Computed values

formula  symmetry  case  theory  remark  volume [Å³/atom]  measured
CsAlSeS  Ama2, orthorhombic  -  MS2  -  36.5  -
HfNb3  P4/mmm, tetragonal  -  PET-OMAD-S (machine-learned potential)  -  18.3  -
MnCo2Sn  Fm-3m  +3% biaxial strain in the (001) plane  r2SCAN  -  13.6  unstrained MnCo2Sn (Fm-3m): volume 13.57 Å³/atom (diffraction)
CdZnGeS4  I-4, tetragonal  -  HSE06  -  22.7  -
Zn2Sn  Fm-3m, cubic  -  WC  -  21.2  -
Pb5C4Ge  I-4m2  -  HSE06  -  20.8  -
SrMgAgSn2  I-4m2, tetragonal  +1.5% uniaxial strain along [001]  PBEsol  -  25.9  -
ScGaAlN3  I4mm, tetragonal  at 2.5 GPa  r2SCAN  -  9.7  -
CaAg2  Imma, orthorhombic  +1.5% biaxial strain in the (010) plane  HSE06  -  24.4  unstrained CaAg2 (Imma): volume 23.05 Å³/atom (diffraction)
Sr2Ir2InSi  P4mm, tetragonal  -  optB86b-vdW  -  23.9  -
MgBeZn2Se4  R3m, rhombohedral  -  PBEsol  -  21.9  -
CaSb2HfO6  R3, rhombohedral  -  r2SCAN  doubtful  16.7  -